First-principles data

Task: estimate the r2SCAN meta-GGA result for cubic Ru₂TiGe (Fm3̄m, #225).
Answer: dE_g/dP -7.6 meV/GPa, theoretical band gap volume deformation potential 1.90 eV, theoretical aV (lowest direct gap) -0.96 eV and incompressibility K 248 GPa

Q: What does r2SCAN+rVV10 give for monoclinic C₁₂H₁₀Br₂FeN₂O₆ (P2₁/c, #14)?
A: The dE_g/dP is -46.1 meV/GPa, the theoretical band gap volume deformation potential is 1.07 eV, the theoretical aV (lowest direct gap) is 1.09 eV, the fractional change in magnetic moment per fractional change in volume is -0.14 and the incompressibility K is 23.3 GPa.

Task: estimate the r2SCAN meta-GGA result for SrBi2PdO6 (R3).
Answer: dE_g/dP 2.3 meV/GPa, theoretical band gap volume deformation potential -0.21 eV, theoretical aV (lowest direct gap) -1.29 eV and incompressibility K 91.1 GPa

Task: estimate the r2SCAN meta-GGA result for rhombohedral Ca₃ScTa₃N₈ (R3̄m, #166).
Answer: dE_g/dP -6.6 meV/GPa, theoretical band gap volume deformation potential 1.16 eV, theoretical aV (lowest direct gap) 1.16 eV and incompressibility K 177 GPa

Task: estimate the r2SCAN meta-GGA result for ZnVAsO6 (P-31c).
Answer: dE_g/dP -2.3 meV/GPa, theoretical band gap volume deformation potential 0.35 eV, theoretical aV (lowest direct gap) 0.85 eV and incompressibility K 151 GPa

Q: What does r2SCAN meta-GGA give for rhombohedral Sr₅ZrTi₄O₁₅ (R3̄m, #166)?
A: The dE_g/dP is 13.1 meV/GPa, the theoretical band gap volume deformation potential is -2.40 eV and the incompressibility K is 182 GPa.

Task: estimate the r2SCAN meta-GGA result for tetragonal LiZn₂GaSe₄ (I4̄2m, #121).
Answer: dE_g/dP 83.6 meV/GPa, theoretical band gap volume deformation potential -4.38 eV, theoretical aV (lowest direct gap) -4.38 eV and incompressibility K 52.4 GPa

Q: What does r2SCAN meta-GGA give for CsV3O6(SeO3)2 (P63)?
A: The dE_g/dP is -0.1 meV/GPa, the theoretical band gap volume deformation potential is 0.00 eV, the theoretical aV (lowest direct gap) is 0.00 eV and the incompressibility K is 34.1 GPa.

Q: What does r2SCAN+U give for monoclinic vanadium oxydifluoride (VOF₂) (C2, #5)?
A: The dE_g/dP is -19.1 meV/GPa, the theoretical band gap volume deformation potential is 0.49 eV, the theoretical aV (lowest direct gap) is 0.36 eV, the fractional change in magnetic moment per fractional change in volume is 0.08 and the incompressibility K is 25.6 GPa.

Q: What does r2SCAN+rVV10 give for monoclinic C₂H₃KN₄O₄ (P2₁/c, #14)?
A: The dE_g/dP is -65.3 meV/GPa, the theoretical band gap volume deformation potential is 1.48 eV, the theoretical aV (lowest direct gap) is 1.29 eV and the incompressibility K is 22.6 GPa.

Q: What does r2SCAN+rVV10 give for triclinic sodium dipotassium citrate (C₆H₅K₂NaO₇) (P1̄, #2)?
A: The dE_g/dP is -20.9 meV/GPa, the theoretical band gap volume deformation potential is 0.59 eV, the theoretical aV (lowest direct gap) is 0.63 eV and the incompressibility K is 28.3 GPa.

Task: estimate the r2SCAN+rVV10 result for orthorhombic SnSbF₅ (Pbcm, #57).
Answer: dE_g/dP -22.6 meV/GPa, theoretical band gap volume deformation potential 0.59 eV, theoretical aV (lowest direct gap) 0.59 eV and incompressibility K 26.0 GPa

Q: What does r2SCAN+U give for monoclinic LaV(PO₄)₂ (C2/m, #12)?
A: The dE_g/dP is -3.9 meV/GPa, the theoretical band gap volume deformation potential is 0.49 eV, the theoretical aV (lowest direct gap) is 0.50 eV, the fractional change in magnetic moment per fractional change in volume is 0.12 and the incompressibility K is 125 GPa.

Task: estimate the r2SCAN meta-GGA result for tetragonal BaEu₂PdO₅ (P4/mbm, #127).
Answer: dE_g/dP 9.4 meV/GPa, theoretical band gap volume deformation potential -1.19 eV, theoretical aV (lowest direct gap) -1.19 eV, fractional change in magnetic moment per fractional change in volume 0.21 and incompressibility K 127 GPa

Task: estimate the r2SCAN+U result for rhombohedral YBiCr₂O₆ (R3, #146).
Answer: dE_g/dP -29.6 meV/GPa, theoretical band gap volume deformation potential 4.33 eV, theoretical aV (lowest direct gap) 6.31 eV, fractional change in magnetic moment per fractional change in volume 0.22 and incompressibility K 146 GPa

Task: estimate the r2SCAN+U result for tetragonal ScCrTaO₆ (P4₂nm, #102).
Answer: dE_g/dP 7.0 meV/GPa, theoretical band gap volume deformation potential -1.59 eV, fractional change in magnetic moment per fractional change in volume 0.83 and incompressibility K 226 GPa

Q: What does r2SCAN+rVV10 give for trigonal Pb₂Bi₂Te₄S (P3̄m1, #164)?
A: The dE_g/dP is -140 meV/GPa, the theoretical band gap volume deformation potential is 4.71 eV, the theoretical aV (lowest direct gap) is 4.71 eV and the incompressibility K is 33.6 GPa.

Q: What does r2SCAN+rVV10 give for monoclinic SrPd₂F₆ (C2/m, #12)?
A: The dE_g/dP is 14.2 meV/GPa, the theoretical band gap volume deformation potential is -0.37 eV, the theoretical aV (lowest direct gap) is 0.54 eV and the incompressibility K is 26.1 GPa.

Q: What does r2SCAN meta-GGA give for CsNa2Be6(BO3)5 (C2)?
A: The dE_g/dP is 20.9 meV/GPa, the theoretical band gap volume deformation potential is -2.26 eV, the theoretical aV (lowest direct gap) is -2.26 eV and the incompressibility K is 108 GPa.

Task: estimate the r2SCAN+rVV10 result for triclinic C₂₈H₂₂CuN₈O₆ (P1̄, #2).
Answer: dE_g/dP -32.3 meV/GPa, theoretical band gap volume deformation potential 0.45 eV, theoretical aV (lowest direct gap) 1.05 eV and incompressibility K 14.0 GPa

Task: estimate the r2SCAN meta-GGA result for orthorhombic Ca₂SnS₄ (Pbam, #55).
Answer: dE_g/dP -18.6 meV/GPa, theoretical band gap volume deformation potential 1.13 eV, theoretical aV (lowest direct gap) 0.96 eV and incompressibility K 60.6 GPa

Task: estimate the r2SCAN+U+rVV10 result for hexagonal cesium manganese iodide (CsMnI₃) (P6₃/mmc, #194).
Answer: dE_g/dP -130 meV/GPa, theoretical band gap volume deformation potential 2.04 eV, theoretical aV (lowest direct gap) 1.85 eV, fractional change in magnetic moment per fractional change in volume 0.06 and incompressibility K 15.6 GPa

Experimentally, Bi2S3 (Pnma) has a bulk modulus of 36.6 GPa (pressure-volume equation of state).
Task: estimate the r2SCAN+rVV10 result for Bi2S3 (C2/m).
Answer: dE_g/dP -26.2 meV/GPa, theoretical band gap volume deformation potential 1.38 eV, theoretical aV (lowest direct gap) 0.61 eV and incompressibility K 52.6 GPa

Task: estimate the r2SCAN+rVV10 result for triclinic TlC₆OF₅ (P1̄, #2).
Answer: dE_g/dP -10.6 meV/GPa, theoretical band gap volume deformation potential 0.18 eV, theoretical aV (lowest direct gap) -0.22 eV and incompressibility K 16.7 GPa

Task: estimate the r2SCAN meta-GGA result for hexagonal La₃MnGaS₇ (P6₃, #173).
Answer: dE_g/dP 0.0 meV/GPa, theoretical band gap volume deformation potential 0.00 eV, theoretical aV (lowest direct gap) -0.25 eV, fractional change in magnetic moment per fractional change in volume 0.17 and incompressibility K 58.8 GPa

Task: estimate the r2SCAN meta-GGA result for orthorhombic BaGd₂O₄ (Pnma, #62).
Answer: dE_g/dP -4.5 meV/GPa, theoretical band gap volume deformation potential 0.52 eV, theoretical aV (lowest direct gap) 0.52 eV, fractional change in magnetic moment per fractional change in volume 0.02 and incompressibility K 115 GPa

Task: estimate the r2SCAN meta-GGA result for CsNdNb2O7 (P4/mmm) (remark: 4f levels left out).
Answer: dE_g/dP 7.8 meV/GPa, theoretical band gap volume deformation potential -0.61 eV, theoretical aV (lowest direct gap) -0.13 eV and incompressibility K 77.2 GPa

Task: estimate the r2SCAN meta-GGA result for AgCu3S2 (Ibam).
Answer: dE_g/dP -162 meV/GPa, theoretical band gap volume deformation potential 8.02 eV, theoretical aV (lowest direct gap) 11.3 eV and incompressibility K 49.5 GPa

Task: estimate the r2SCAN meta-GGA result for thortveitite-type copper pyroarsenate.
Answer: dE_g/dP -71.0 meV/GPa, theoretical band gap volume deformation potential 4.50 eV, theoretical aV (lowest direct gap) 4.63 eV, fractional change in magnetic moment per fractional change in volume 0.01 and incompressibility K 63.3 GPa

Q: What does r2SCAN+rVV10 give for rhombohedral GeP₂Se₆ (R3, #146)?
A: The dE_g/dP is -41.6 meV/GPa, the theoretical band gap volume deformation potential is 0.87 eV, the theoretical aV (lowest direct gap) is 0.86 eV and the incompressibility K is 20.8 GPa.

Q: What does r2SCAN+U give for orthorhombic CuMnPdO₄ (Imma, #74)?
A: The dE_g/dP is 0.2 meV/GPa, the theoretical band gap volume deformation potential is -0.03 eV, the theoretical aV (lowest direct gap) is -0.01 eV, the fractional change in magnetic moment per fractional change in volume is 0.26 and the incompressibility K is 164 GPa.

Task: estimate the r2SCAN meta-GGA result for rhombohedral YAuO₂ (R3̄m, #166).
Answer: dE_g/dP -16.0 meV/GPa, theoretical band gap volume deformation potential 1.93 eV, theoretical aV (lowest direct gap) 1.93 eV and incompressibility K 120 GPa